RuK2Br6 [#12] was studied in v2-sregTM, where its max. atomic spin moment m_s equals 1.464 Bohr magnetons. Within r²SCAN, InCdPSe [#160] is found to have an electron effective mass of 0.08 m0. Fe_Cu in Cu3LaO4 [#223] (site fraction 1/12) was studied in r²SCAN, where its max. atomic spin moment m_s equals 2.860 Bohr magnetons. V5Ge [#65] was studied in GGA-PBEsol, where its lowest zone-center optical phonon frequency (negative if imaginary) equals 124.0 cm-1. Within HSE, Ga2ZnPdSr [#119] is found to have a calculated band gap of 0.00 eV. Within HISS, neutral Pt_Fe in Ni4PtFe3 [#166] (32-atom simulation cell) is found to have a DOS near E_F (about ±0.4 eV) of 0.204 states/eV per atom, a spin polarisation of the electronic states near the Fermi level of -16.40 % and a max. atomic spin moment m_s of 3.413 Bohr magnetons. Experiment gives LiLa2RuO6 (P21/c) an ordered moment of 2.2 μB (for Ru, give or take 0.2, by neutron diffraction). Within PBEsol0, LiLa2RuO6 [C2/m] (remark: not the ground state) is found to have a calculated widest band gap in the vicinity of the Fermi level of 2.883 eV, a calculated E_gap (HOMO-LUMO) of 2.883 eV and a max. atomic spin moment m_s of 2.116 Bohr magnetons. Within r²SCAN, the (001) surface of Nb6WMo5 [Immm] (20.3 Å film) is found to have a mean nearest-neighbour distance of 2.760 Å, a film thickness (nucleus to nucleus) of 18.12 Å and a minimum interatomic distance of 2.727 Å. Zn2Sn2GeO8 [C2/m] was studied in AM05, where its electron effective mass equals 0.27 m0. Within rev-vdW-DF2, Sb2Se2S [#12] is found to have an average volume per atom of 26.1 Å³/atom. Zn2Rh4Sc2B [#139] was studied in BEEF-vdW, where its ΔE_f equals -0.70 eV atom⁻¹. Within GGA-PBEsol, Cd substituting for Al (next to 6 Al, 4 Co and 4 Cu) in RuCoCu2Al4 [P4mm] (1 in 16) is found to have a DOS near E_F (about ±0.4 eV) of 0.352 states/eV per atom, a spin polarisation of the electronic states near the Fermi level of 0.16 %, a cell spin magnetic moment of 0.133 Bohr magnetons and a max. atomic spin moment m_s of 0.047 Bohr magnetons. Measurements on Mn3Si (Fm-3m) find an ordered moment of 0.19 μB (single crystal, for Mn, single-crystal neutron diffraction). Within r²SCAN, Mn3Si [P4/mmm] is found to have a DOS near E_F (about ±0.4 eV) of 0.750 states/eV per atom, a spin polarisation of the electronic states near the Fermi level of 2.55 % and a max. atomic spin moment m_s of 2.427 Bohr magnetons. Within r2SCAN+D3(BJ), W2S3Se [R3m] is found to have an average volume per atom of 18.6 Å³/atom. A (001)-oriented surface of Rh5Cr2 [#15] (10.1-Å-thick slab) was studied in r²SCAN (remark: doubtful), where its surface energy σ equals 1.99 J/m^2. Within vdW-DF2, Bi5TiLa3 [#193] (remark: doubtful: it includes the strain energy of another functional's geometry) is found to have a ΔE_f of -0.64 eV atom⁻¹.